{"formula": "3R-CaSi2", "sg": "R-3m, no. 166", "xc": "SCAN", "computed energy gap [eV]": 0.00, "measured": "band gap 0 eV (3-layer polytype, metallic, no gap)"}
{"formula": "rock-salt KI", "case": "external pressure of 3 GPa", "xc": "GW (G0W0@PBE)", "computed energy gap [eV]": 6.39, "measured": "KI (rocksalt, Fm-3m) at ambient pressure: band gap 6.3 eV (80 K, direct, Γ15(3/2)-Γ1 interband threshold, optical absorption)"}
{"formula": "Mo1 Ta1 W2", "sg": "P4mm, no. 99", "case": "with the lattice vectors of TiTaW2", "xc": "DFT (PBEsol)", "computed energy gap [eV]": 0.00}
{"formula": "C1 Ca1 N2", "sg": "R-3m, no. 166", "case": "uniaxial strain ∥ [0001]: +3%", "xc": "revPBE", "computed energy gap [eV]": 3.73}